Simulation summary

crystal	symmetry	case	theory	compression modulus [GPa]	experimental value
HfWO₅	Pmn2₁	-	MACE-MPA-0 (machine-learned potential)	173	-
KNaSe	P4/nmm	-	PBEsol	21	-
Zr₃VC₄	Pm-3m	-	PET-OMat-S (machine-learned potential)	226	-
ordered Ga₁.₅Al₀.₅NAs	P-4m2	-	PBEsol	113	-
beta-LiPb	-	-	PBEsol	37	-
Al3As2Sb	P3m1	on the lattice of Ga3As2Sb	PBEsol	68	-
ordered Ba₀.₅Sr₀.₅ZrO₃	Pmm2	-	SevenNet-l3i5 (machine-learned potential)	141	-
ordered GaTe₀.₅Se₀.₅	P3m1	-	PET-MAD-S 1.6+D3(BJ) (machine-learned potential)	29	-
Li2PbO2	C2/c	-	WC	41	-
Ni₂GeNb	Pmmn	-	MACE-MPA-0 (machine-learned potential)	184	-
delta-tungsten mononitride	-	-	CHGNet 0.3.0 (machine-learned potential)	340	bulk modulus = 383 GPa
ThIr	Cmcm	-	PET-OMat-S (machine-learned potential)	129	-
ordered In₀.₅Ga₀.₅AlO₃	Cm	-	SevenNet-0 (machine-learned potential)	148	-
ordered Si₀.₅Ge₂.₅N₄	I-4	-	PET-MAD-S 1.6 (machine-learned potential)	220	-
ordered Zr₀.₅Ti₀.₅Nb₂Si₆	P2	-	PET-MAD-S 1.6 (machine-learned potential)	151	-
lead(II) metasilicate (PbSiO₃)	Pm-3m	lattice fixed to that of PbGeO₃	MACE-MPA-0 (machine-learned potential)	119	unstrained PbSiO3 (P2/c): bulk modulus = 52 GPa (synchrotron X-ray diffraction in a diamond anvil cell with helium)